Calculated properties

Ga₂AlB₂As₅ (R3m)
functional: PBEsol
mean atomic volume: 19.0 Å³/atom

Y₂Co₄Si₃P (P4mm), +2% uniaxial strain along [110]
functional: PBEsol
mean atomic volume: 14.1 Å³/atom

ThCr2Si2-type BaRh2As2 (I4/mmm)
functional: PBEsol
mean atomic volume: 20.7 Å³/atom

Cs₂CdTiO₄ (I4̄)
functional: r2SCAN+D3(BJ)
mean atomic volume: 20.0 Å³/atom

Sr₂OTe (P4/nmm), at 2 GPa
functional: HSE06
mean atomic volume: 26.2 Å³/atom

FeNiP (P6̄2m)
functional: BEEF-vdW
mean atomic volume: 11.0 Å³/atom

β-indium monoselenide, at 2 GPa
functional: rev-vdW-DF2
mean atomic volume: 28.2 Å³/atom

Ni2Si (Pnma), -0.75% biaxial strain in the (100) plane
functional: r2SCAN
mean atomic volume: 10.6 Å³/atom
expt.: unstrained Ni2Si (Pnma): volume = 10.92 Å³/atom (diffraction)

HfZr2S5Te (P1), -2% biaxial strain in the (001) plane
functional: r2SCAN+D3(BJ)
mean atomic volume: 23.7 Å³/atom

ZnIrF₆ (R3̄)
functional: r2SCAN+D3(BJ)
mean atomic volume: 12.2 Å³/atom

HfTa2C (Cmmm), +1% uniaxial strain along [100]
functional: PET-MAD-S 1.6 (machine-learned potential)
mean atomic volume: 16.1 Å³/atom

B₆As₅Sb (Pm), -2% biaxial strain in the (100) plane
functional: PET-OMat-S (machine-learned potential)
mean atomic volume: 14.2 Å³/atom

Nb₃PtO₈ (Cm)
functional: r2SCAN
mean atomic volume: 14.0 Å³/atom

Ge₂H₈NO₂P (P2₁/c)
functional: r2SCAN+D3(BJ)
mean atomic volume: 11.8 Å³/atom

MnRh₄Au (P1̄)
functional: PBEsol
mean atomic volume: 13.9 Å³/atom

Ti₅WZn₂ (I4/mmm)
functional: HSE06
mean atomic volume: 16.1 Å³/atom

MgHf₂Ni₉ (P4/mmm), +0.8% biaxial strain in the (001) plane
functional: PBEsol
mean atomic volume: 12.2 Å³/atom

CoC₄N₂H₄Br₂ (Cmmm)
functional: LDA
remark: doubtful
mean atomic volume: 11.0 Å³/atom

C10H4Cl4N2O2 (C2/c), at 6 GPa
functional: rVV10
mean atomic volume: 10.7 Å³/atom
expt.: C10H4Cl4N2O2 (C2/c) at ambient pressure: volume = 13.57 Å³/atom (173 K, diffraction)

MgZn₃W₄Se₁₆ (C2)
functional: PET-MAD-S 1.6 (machine-learned potential)
mean atomic volume: 24.8 Å³/atom

B5P2As2Sb (R3m)
functional: LDA
mean atomic volume: 13.5 Å³/atom

ordered AlSe₀.₅S₀.₅ (Cm)
functional: rev-vdW-DF2
mean atomic volume: 23.8 Å³/atom

rock-salt HgS (Fm-3m)
functional: PET-OMAD-S (machine-learned potential)
mean atomic volume: 20.2 Å³/atom
expt.: HgS (F-43m): volume = 25.05 Å³/atom (diffraction)

Pd₂In₃ (P3̄m1), -3% biaxial strain in the (10-10) plane
functional: PBEsol
mean atomic volume: 19.1 Å³/atom